Calculated properties

With DFT (PBEsol), we obtain for Ge$_4$Li$_3$Rh$_8$Zn (space group I4/mmm) an E$_{form}$ of -0.50 eV per atom.
Calculations on Rb3SbSeTe3 (space group R3m) with r2SCAN meta-GGA yield a C$_{44}$ of 5.30 GPa.
As measured, O2Ti (anatase, I41/amd) has a smallest direct gap of 3.98 eV (experiment quoted from earlier work). With TASK, we obtain for O$_2$Ti (space group R3m) a computed minimum direct energy gap of 1.943 eV.
With r2SCAN meta-GGA, we obtain for Ba$_2$GeS$_8$Sr$_2$Ti (space group Pm) (remark: doubtful) a hole conductivity effective mass (directional harmonic mean) of 1.224 m_0.
Calculations on Mo2W2PdPt7 (space group Pmm2) with r2SCAN meta-GGA yield an a-axis length of 2.765 Å, a unit-cell parameter b of 3.962 Å, a c of 16.59 Å, a D$_{calc}$ of 18.56 g/cc, an average nearest-neighbor distance of 2.731 Å and a shortest bond length from Pt to its first coordination sphere of 2.703 Å.
Calculations on AlIrMoRh (space group Pmmm) with DFT (PBEsol) yield an electronic DOS in a window of about ±0.2 eV centered on the Fermi energy of 1.019 states/eV per atom, an average Fermi velocity of 3.223 10⁵ m/s, a G$_H$ of 61.87 GPa, a Hill Young's modulus E$_H$ of 171.9 GPa, a Voigt-Reuss-Hill Poisson ratio ν$_{VRH}$ of 0.389 and an aggregate compressional wave velocity V$_P$ of 5.289 km/s.
With r2SCAN meta-GGA, we obtain for Cu$_2$Hf$_2$In$_2$SSe$_5$ (space group Pm) (-3% uniaxial strain parallel to [100]) a computed E$_g$ of 0.60 eV.
With PET-OMat-S (machine-learned potential), we obtain for Pb$_4$S$_2$SeTe (space group R3m) an E$_{form}$ of -0.51 eV per atom.
Calculations on Kr (space group Fm-3m) (at 8 GPa) with BEEF-vdW yield a volume of 30.6 Å³/atom.
Calculations on CuTi$_3$ (space group Pm$\bar{3}$m) (+1% (110) biaxial strain, out-of-plane dimension fixed) with SevenNet-0 (machine-learned potential) yield a ΔE vs. the undeformed cell of 2.318 meV per atom and an average of the two in-plane principal stresses (tension taken as positive) of 2.336 GPa.
Calculations on CCd$_2$Ti$_6$ (space group Fm$\bar{3}$m) with DFT (PBEsol) yield a computed E$_g$ of 0.00 eV.
With MACE-MPA-0 (machine-learned potential), we obtain for Cl$_3$NaSn (space group Cm) a bulk modulus of 10 GPa.